{"compound": "La4OsI5", "space_group": "C2/m, no. 12", "method": "r2SCAN meta-GGA", "ρ [g/cm³]": 5.73, "cohesive energy per atom [eV atom⁻¹]": 4.41, "N(E_F) [per eV per atom]": 0.57}
{"compound": "AgSbS2", "space_group": "R3, no. 146", "method": "HSE06 hybrid DFT", "calculated VBM–CBM gap [eV]": 1.7, "experiment": "AgSbS2 (phase not stated): band gap = 1.73 eV"}
{"compound": "Zr3Ta5V16", "space_group": "P-43m", "system": "pH: 7", "method": "a Pourbaix diagram (r2SCAN, with tabulated energies of ions and oxides)", "aqueous decomposition free energy ΔG_pbx at 1.23 V and pH 7 [eV atom⁻¹]": 8.52, "proportion of atoms other than O and H forming aqueous or gaseous species at 1.23 V and pH 7 [%]": 46, "volume of oxygen-bearing solid decomposition products relative to the original volume at 1.23 V and pH 7": 1.8}
{"compound": "BeSiN2", "space_group": "P21/m, no. 11", "method": "DFT (PBE)", "ρ [g/cm³]": 3.09, "cohesive energy per atom [eV atom⁻¹]": 5.50, "experiment": "BeSiN2 (wurtzite, P63mc): density = 3.24 g/cm³ (X-ray density)"}
{"compound": "Ba3Fe2RhO9", "space_group": "P63mc, no. 186", "method": "r2SCANh", "calculated smallest direct gap [eV]": 0.89, "ρ [g/cm³]": 6.59}
{"compound": "rock-salt SrTe", "space_group": "Fm-3m", "method": "r2SCAN+rVV10", "ρ [g/cm³]": 4.83, "cohesive energy per atom [eV atom⁻¹]": 4.26, "experiment": "density = 4.83 g/cm³ (rock-salt), cohesive energy = 660 kJ/mol (heats of formation)"}
{"compound": "CoFe2GeO6", "space_group": "R3", "method": "r2SCAN+U", "total magnetic moment per atom [μB/atom]": 0.7}
{"compound": "Rb2MnPdCl6", "space_group": "P4/mmm, no. 123", "system": "transition: Néel", "method": "PBE force theorem, mean field", "mean-field T_N from force-theorem exchange parameters [K]": 579}
{"compound": "AgCd2GaTe4", "space_group": "I-42m, no. 121", "method": "HSE06 hybrid DFT", "energy relative to the most stable decomposition products [meV/atom]": 5}
{"compound": "2H-CuAlO2", "space_group": "P63/mmc", "method": "r2SCAN meta-GGA", "bulk modulus K [GPa]": 188, "experiment": "CuAlO2 (R-3m): bulk modulus = 200 GPa (high-pressure X-ray diffraction)"}
{"compound": "vacancy-ordered double perovskite Rb2TiBr6", "method": "DFT (PBE)", "formation energy [eV atom⁻¹]": -1.5, "experiment": "formation enthalpy = -1517 kJ/mol"}
{"compound": "Zr4Mn5Co7Ir4", "space_group": "I-4, no. 82", "method": "r2SCAN meta-GGA", "atomic volume [Å³ per atom]": 15}
{"compound": "YAc2AlO6", "space_group": "R-3, no. 148", "method": "HSE06 hybrid DFT", "calculated smallest direct gap [eV]": 6.36, "ρ [g/cm³]": 8.19, "energy relative to the most stable decomposition products [meV/atom]": 67}
{"compound": "RbNa3Pt2C4", "space_group": "P21/m", "method": "r2SCAN+rVV10", "calculated VBM–CBM gap [eV]": 0.6}
{"compound": "MgMoN2", "space_group": "P63/mmc", "method": "r2SCAN meta-GGA", "bulk modulus K [GPa]": 256}
{"compound": "LiAl(SO4)2", "space_group": "P-4, no. 81", "method": "PBE0", "total magnetic moment per atom [μB/atom]": 0.0}
{"compound": "NiCN2", "space_group": "P63/mmc", "method": "DFT (PBE)", "total magnetic moment per atom [μB/atom]": 0.0}
{"compound": "ErS2", "space_group": "P21/c", "method": "r2SCAN meta-GGA", "remark": "4f moments left out", "total magnetic moment per atom [μB/atom]": 0.0}
{"compound": "Hg2TeI2", "space_group": "Cc, no. 9", "method": "HSE06 hybrid DFT", "total magnetic moment per atom [μB/atom]": 0.0}
{"compound": "LiSrAgTe2", "space_group": "Pnma, no. 62", "method": "r2SCAN+rVV10", "total magnetic moment per atom [μB/atom]": 0.0}
{"compound": "LiNiCoF6", "space_group": "P42nm", "method": "r2SCAN0", "band-gap energy (hybrid DFT, r2SCAN0) [eV]": 4.31}
{"compound": "HgB2S4", "space_group": "R-3", "method": "HSE06 hybrid DFT", "calculated VBM–CBM gap [eV]": 3.6}
{"compound": "Mn5Fe2S8", "space_group": "P-42m, no. 111", "method": "r2SCAN+rVV10", "total magnetic moment per atom [μB/atom]": 1.0}
{"compound": "Cs3Al2TaO7", "space_group": "P63/mmc, no. 194", "method": "r2SCAN meta-GGA", "atomic volume [Å³ per atom]": 16}